First-principles data

Formula  Symmetry  System  Method  V/N [Å3/atom]  experiment
trigonal ZnSe  #156  -  r2SCAN  22.7  ZnSe (F-43m): volume 22.55 Å³/atom (diffraction)
rhombohedral Lu2PbI2  #166  ε_biax = -1.5% in the (0001) plane  r²SCAN+D3(BJ)  33.1  -